Calculated properties

[GGA-PBE] monoclinic YLuTa2O8 (No. 5): calculated widest gap near the Fermi level = 4.040 eV, calculated gap between filled and empty levels = 4.040 eV
[WC] CuPt-ordered In2AsSb(11-20) (No. 160), d_slab = 4.5 Å: surface energy = 0.40 J/m2
[GGA-PBEsol] orthorhombic Pb3ZrTi2O9 (No. 35), Sb dopant on a Ti site, 1 out of 4: net spin moment of the cell = 1 μB, largest spin moment on one atom = 0.259 μB
[PBE+D3(BJ)] trigonal NbSeTe (No. 156), neutral Nb interstitial, 36-atom supercell, referenced to the pure elements: formation energy = -1.10 eV
[SevenNet-0 (machine-learned potential)] monoclinic PdAg2(100) (No. 12), d_slab = 9.2 Å: surface energy = 0.99 J/m2
[GGA-PBEsol] cubic Fe3Ni (No. 225) (remark: doubtful: the cell and its end members may not have kept one structure): energy of mixing from Fe and Ni in the Im-3m structure = 34.49 meV/atom
[DFT-LDA] hexagonal ZrN (zirconium nitride) (No. 194): density of states within about 0.2 eV of the Fermi level = 0.259 states/eV per atom
[PBE+D3(BJ)] As4P (Cm), Si substituting for As (site 3 of 8), 1 in 24: lattice constant a = 13.39 Å, lattice constant b = 3.701 Å, lattice constant c = 9.158 Å, mean distance from the doped site to its 3 nearest neighbours = 2.460 Å, change in volume per atom = -1.299 %
[GGA-PBE] CdHgSTe (P3m1), (11-20) surface, 4.3 Å film: calculated smallest direct gap = 1.945 eV
[WC+SOC] orthorhombic Nb2AsP(010) (No. 44), d_slab = 8.5 Å: density of states within about 0.2 eV of the Fermi level = 0.715 states/eV per atom
[PET-OMat-S (machine-learned potential)] rock-salt KCl (Fm-3m): volume = 32.5 Å³/atom [experimental value: volume = 30.94 Å³/atom (diffraction)]
[MACE-MPA-0 (machine-learned potential)] orthorhombic NbWMo2 (No. 35), neutral W monovacancy, 36-atom supercell, referenced to the pure elements: formation energy = 3.74 eV
[PBE+D3(BJ)] trigonal In2SeS (No. 156), 2D sheet, 3-layer-thick film (remark: doubtful): ionization potential = 5.96 eV
[GGA-PBE] GaAlSb2 (P3m1), (11-20) surface, 6.6 Å film: electron affinity = 4.50 eV
[GGA-PBE] ZrTiSi4 (P21/m), (010) surface, 3.6 Å film: density of states within about 0.2 eV of the Fermi level = 0.516 states/eV per atom
[GGA-PBE] CoNiAs2 (Pnnm), (001) surface, 7.2 Å film: surface energy = 1.01 J/m2